Simulation summary

Compound, Space group, Method, Remark, Result, expt.
Cu3AlO6, Pmma, r2SCAN, the magnetic order is undecided, largest site-resolved magnetic moment 0.71 Bohr magnetons; abs(P(EF)) 31 %, -
ZrMnNi, Amm2, r2SCAN, -, largest site-resolved magnetic moment 3.29 Bohr magnetons; volume magnetization μ0M 0.66 T; abs(P(EF)) 12 %; E(lowest non-FM order) − E(FM) 22 meV per magnetic atom, -
monoclinic Sr2LaSi, P2_1/c, r2SCAN, the magnetic order is undecided, largest site-resolved magnetic moment 0.14 Bohr magnetons; volume magnetization μ0M 0.04 T; abs(P(EF)) 4 %, -
MnCuZnP2, C2/m, r2SCAN+rVV10, -, largest site-resolved magnetic moment 3.54 Bohr magnetons; volume magnetization μ0M 0.00 T; abs(P(EF)) 0.00 %; E(lowest non-FM order) − E(FM) -85 meV per magnetic atom, -
AlB2-type CrB2, P6/mmm, r2SCAN, -, largest site-resolved magnetic moment 1.91 Bohr magnetons; volume magnetization μ0M 0.00 T; abs(P(EF)) 0.00 %; E(lowest non-FM order) − E(FM) -28 meV per magnetic atom, "ordered moment 0.5 μB (hexagonal C32 (AlB2-type), single crystal, for Cr, neutron scattering)"
monoclinic RbTiTe2, C2/c, r2SCAN, the magnetic order is undecided, largest site-resolved magnetic moment 0.90 Bohr magnetons; volume magnetization μ0M 0.07 T; E(lowest non-FM order) − E(FM) 0.0 meV per magnetic atom, -
monoclinic SrFeAsO, Pm, r2SCAN, -, largest site-resolved magnetic moment 3.62 Bohr magnetons; volume magnetization μ0M 0.00 T; abs(P(EF)) 0.00 %; E(lowest non-FM order) − E(FM) -225 meV per magnetic atom, -
orthorhombic KBa2SrCrTiRu2O12, Cmme, r2SCAN+U, -, largest site-resolved magnetic moment 2.27 Bohr magnetons; volume magnetization μ0M 0.14 T; E(lowest non-FM order) − E(FM) -200 meV per magnetic atom, -